DFT results

| Compound | Space group | observed | Method | Atomic volume [A^3/atom] |
|---|---|---|---|---|
| tetragonal Rb2AgIn7 | P-4m2, #115 | - | r²SCAN | 30.3 |
| orthorhombic Mo3B | Cmcm, #63 | - | r²SCAN | 13.1 |
| trigonal PbSb4Te7 | P-3m1, #164 | - | optB86b-vdW | 32.8 |
| K4CdAs2 | R-3m | volume 38.42 Å³/atom (diffraction) | HSE06 | 39.1 |
| Hf2Pt3 | I4/mmm | - | r²SCAN | 17.6 |
| orthorhombic ZnSb | Pbca, #61 | volume 24.41 Å³/atom (diffraction) | r²SCAN | 24.4 |
| double perovskite Ca2AlNbO6 | - | - | r²SCAN | 11.1 |
| tetragonal Pd3Te | I-4, #82 | - | r²SCAN | 17.4 |
| SrZr3N4 | Pm-3m | - | r2SCAN+rVV10 | 13.1 |
| θ-CuGa2 | P4/mmm | volume 15.59 Å³/atom (diffraction) | r²SCAN | 15.2 |
| orthorhombic ScReAl | Cmcm, #63 | - | r²SCAN | 17.1 |
| R-phase BiFeO3 | - | volume 12.48 Å³/atom (diffraction) | r2SCAN+U | 12.5 |
| tetragonal NbMo4Si3 | I4/mcm, #140 | - | r²SCAN | 14.5 |
| Co2Pd4As3 | Amm2 | - | r²SCAN | 14.1 |
| rhombohedral Ti2TaMo2 | R-3m, #166 | - | r²SCAN | 16.4 |
| monoclinic Ni2CrTe3 | P21/m, #11 | - | r2SCAN+rVV10 | 22.0 |
| rhombohedral BaIr | R-3m, #166 | - | r2SCAN+rVV10 | 35.5 |
| Ag2InGaSe4 | I-4 | - | r²SCAN | 26.4 |
| triclinic Cu8In4Al4PTe15 | P1, #1 | - | r²SCAN | 28.2 |
| tetragonal SrRhGa6 | P4/mmm, #123 | - | r²SCAN | 19.1 |
| monoclinic La5Mo2O12 | C2, #5 | - | r2SCAN+U | 15.5 |
| monoclinic MgNb18Ga11 | C2, #5 | - | r²SCAN | 16.9 |
| triclinic FeIn7V8O28 | P1, #1 | - | r2SCAN+U | 13.3 |
| cubic Sc31TaAg32 | Im-3m, #229 | - | PBEsol | 19.3 |
| monoclinic Cu2HgSe3 | Cc, #9 | - | r2SCAN+rVV10 | 22.4 |
| trigonal HfTeSe | P3m1, #156 | - | r2SCAN+D4 | 28.6 |
| cubic In4GeSe4 | Pa-3, #205 | - | r2SCAN+rVV10 | 27.6 |
| cubic AuIn31Sb32 | P-43m, #215 | - | r2SCAN+rVV10 | 34.5 |
| tetragonal Ta4CoBe | P4/mcc, #124 | - | r²SCAN | 15.1 |
| monoclinic RbC4O3N2H4Br | P21/c, #14 | volume 13.48 Å³/atom (293 K, diffraction) | r²SCAN | 13.6 |
| Sc3SbO6 | R-3 | - | r²SCAN | 12.9 |
| cubic TaMn3Ni12 | Im-3m, #229 | - | r²SCAN | 11.4 |